{"compound": "PbTiO3", "space_group": "Amm2", "measured": "PbTiO3 (P4mm): volume = 12.66 Å³/atom (90 K, diffraction)", "method": "PET-OMat-S (machine-learned potential)", "cell volume per atom [Å^3/atom]": 13.0}
{"compound": "Cd3In", "space_group": "Pm-3m", "system": "+1.6% isotropic strain within the (001) plane", "method": "r2SCAN-L", "cell volume per atom [Å^3/atom]": 23.6}
{"compound": "ordered Pb2ZnSe1.5Te1.5", "space_group": "C2/m", "method": "SevenNet-0 (machine-learned potential)", "cell volume per atom [Å^3/atom]": 29.8}
{"compound": "ordered Ba0.2Ca0.8Te0.6Se0.4", "space_group": "Cm", "method": "r2SCAN+D4", "cell volume per atom [Å^3/atom]": 31.7}
{"compound": "AuSe2Br6", "space_group": "P-1", "system": "under an applied pressure of 1 GPa", "method": "rev-vdW-DF2", "cell volume per atom [Å^3/atom]": 28.8}
{"compound": "ordered Ba0.5Ca0.5Ag2GeS4", "space_group": "P222", "method": "PET-OMAD-S (machine-learned potential)", "cell volume per atom [Å^3/atom]": 21.8}
{"compound": "Nb5Si3", "space_group": "I4/mcm", "measured": "volume = 16.03 Å³/atom (diffraction)", "method": "HSE06", "cell volume per atom [Å^3/atom]": 15.9}
{"compound": "CdI2-type SiS2", "space_group": "P-3m1", "measured": "SiS2 (I-42d): volume = 21.34 Å³/atom (diffraction)", "method": "rVV10", "cell volume per atom [Å^3/atom]": 18.7}
{"compound": "LuVNO", "space_group": "P4/mmm", "system": "+1.5% isotropic strain within the (001) plane", "method": "PBEsol", "cell volume per atom [Å^3/atom]": 11.6}
{"compound": "SrMgZn2In2", "space_group": "P-3m1", "method": "MS1", "cell volume per atom [Å^3/atom]": 23.7}
{"compound": "AuCd4", "space_group": "I4/m", "method": "PBEsol", "cell volume per atom [Å^3/atom]": 19.4}
{"compound": "Cu4SnSb", "space_group": "P4mm", "method": "HSE06", "cell volume per atom [Å^3/atom]": 16.2}
{"compound": "Cs2AgRhF6", "space_group": "Fm-3m", "method": "WC", "cell volume per atom [Å^3/atom]": 16.6}
{"compound": "GaAl2B2Sb5", "space_group": "R3m", "method": "r²SCAN", "cell volume per atom [Å^3/atom]": 24.8}
{"compound": "LaZr", "space_group": "Pm-3m", "method": "vdW-DF3-opt2", "cell volume per atom [Å^3/atom]": 27.5}
{"compound": "Sc4IrCu3", "space_group": "I4/mmm", "system": "I4/mmm-ordered, unlike-pair fraction 50%", "method": "r²SCAN", "cell volume per atom [Å^3/atom]": 16.8}